- Rb3Pa2PuTe6 (No. 12): r2SCAN+rVV10 V/N 38.3 Å3/atom
- Ti2ZnIn2 (No. 65): r2SCAN V/N 18.9 Å3/atom
- LaCu2In (Fm-3m): r2SCAN V/N 20.1 Å3/atom; vs measured: volume 20.14 Å³/atom (diffraction)
- RaSrI4 (No. 166): r2SCAN+rVV10 V/N 45.9 Å3/atom